DFT results

We ran r2SCAN+rVV10 on Hg6S3Se2Te (P3m1, no. 156) and found that its cell volume per atom is 28.2 Å^3/atom.

When YbPtSb (F-43m) is calculated with rMS-RPBEl, the cell volume per atom is 23.4 Å^3/atom.

When intermetallic MgYCu2 (P4/mmm, no. 123) is calculated with PET-OMat-S (machine-learned potential), the cell volume per atom is 18.5 Å^3/atom.

When intermetallic SrCu3Ag2 (Imm2, no. 44) is calculated with MACE-MPA-0 (machine-learned potential), the cell volume per atom is 19.0 Å^3/atom.

We ran LDA on mercury selenide (Cmc2_1, no. 36) and found that its cell volume per atom is 27.6 Å^3/atom. As measured, HgSe (F-43m) has a volume of 28.15 Å³/atom (diffraction).

When Mn3CoNi2 (P4/mmm) is calculated with r²SCAN, the cell volume per atom is 12.2 Å^3/atom.

When Cr2MoVN4 (P3m1) (+1.6% biaxial strain in the (0001) plane) is calculated with TM, the cell volume per atom is 8.9 Å^3/atom.

When KLiF2 (C2/m) is calculated with PBEsol+D3(BJ), the cell volume per atom is 13.6 Å^3/atom.

When lead titanate (C2/m, no. 12) is calculated with GGA-PBEsol, the cell volume per atom is 13.6 Å^3/atom. When PbTiO3 (P4mm) is measured, the volume is 12.63 Å³/atom (diffraction).

When intermetallic Ti6PdPt (Pm-3, no. 200) ((110)-plane biaxial strain: +1.5%) is calculated with PET-OMat-S (machine-learned potential), the cell volume per atom is 16.3 Å^3/atom.

We ran HSEsol+SOC on intermetallic Rh4Sn3Pb5 (P-43m, no. 215) and found that its cell volume per atom is 22.0 Å^3/atom.

When GaAl2InAs2Sb2 (Pm, no. 6) is calculated with GGA-PBEsol, the cell volume per atom is 27.0 Å^3/atom.